Simulation summary

PBE gives tetragonal ZrSnSi<sub>2</sub>O<sub>8</sub> (I-4m2, no. 119) a CBM effective mass of 0.43 m_0.
PBE+rVV10L predicts that a (001) slab of Pt (7.9 Å film) has an electronic density of states near the Fermi level (within about 0.2 eV) of 1.882 states/eV per atom.
PBEsol predicts that a (101)-oriented film of Th<sub>2</sub>Al (about 9 Å thick) has an a of 6.072 angstrom, a b lattice parameter of 6.072 angstrom, a mean nearest-neighbour distance of 3.029 angstrom and a thickness t measured between outermost atomic centres of 7.226 angstrom.
PBEsol predicts that a neutral lead monovacancy (next to 6 S) in rhombohedral Pb<sub>4</sub>S<sub>2</sub>SeTe (R3m, no. 160) (32-atom cell) has a computed largest eigenvalue gap in the neighborhood of the Fermi level of 0.560 eV and a computed HOMO-LUMO gap of 0.000 eV.
In the lab, bulk ZrO2 (tetragonal, P42/nmc) shows a band gap of 5.8 eV. PBE predicts that a (100) slab of tetragonal ZrO<sub>2</sub> (P4<sub>2</sub>/nmc, no. 137) (9.0 Å film) has a computed VBM–CBM gap of 2.88 eV.
HSE06@PBE predicts that cubic SnOS (P2<sub>1</sub>3, no. 198) has a computed minimum direct band gap of 1.178 eV.
r²SCAN gives a (111) slab of Rh (6.6 Å film) an electronic density of states near the Fermi level (within about 0.2 eV) of 1.590 states/eV per atom.
PET-OMat-S (machine-learned potential) gives tetragonal Ti<sub>2</sub>SnN<sub>3</sub>Br (P4/mmm, no. 123) a lowest optical-branch frequency at the BZ center (negative for an imaginary mode) of 60.02 1/cm.
PBEsol predicts that a neutral F vacancy (3-fold site) in Y3SiF5 (P-62m) (27-atom cell, from the pure elements) has an E<sub>form</sub> of 6.25 eV.
PBE gives a (11-20) slab of trigonal MgZn<sub>3</sub>S<sub>2</sub>Te<sub>2</sub> (P3m1, no. 156) (8.3 Å film) an E<sub>vac</sub> − E<sub>VBM</sub> of 5.47 eV.
When AgInTe2 (I-42d) is measured, the bulk modulus is 34.01 GPa (powder). PET-OMat-S (machine-learned potential) predicts that rhombohedral AgInTe<sub>2</sub> (R3m, no. 160) has a bulk modulus K of 33 GPa.
PBEsol gives a sheet of Al4P3N (remark: doubtful: the cell and its end members may not have kept one structure) an E<sub>mix</sub> (reference: AlN and AlP sheets of the same type) of 103.7 meV atom⁻¹.
PET-OMAD-S (machine-learned potential) predicts that a neutral Ir vacancy in WRuIr2O8 (Cmmm) (24-atom cell, from the pure elements) has an E<sub>form</sub> of 0.93 eV.
PBE gives tetragonal ordered W<sub>0.5</sub>Mo<sub>0.5</sub>O<sub>3</sub> (P4mm, no. 99) a computed HOMO-LUMO gap of 0.187 eV and a computed largest eigenvalue gap in the neighborhood of the Fermi level of 0.215 eV.
RPBE predicts that a (110) slab of tetragonal LiAgCl<sub>2</sub> (P4/mmm, no. 123) (10.7 Å film) has an E<sub>vac</sub> − E<sub>VBM</sub> of 4.93 eV.
Experimentally, BaS (Fm-3m) has a volume of 32.58 Å³/atom (diffraction). PBE+D3(BJ) gives rock-salt BaS (Fm-3m) a volume per atom of 33.0 Å³/atom.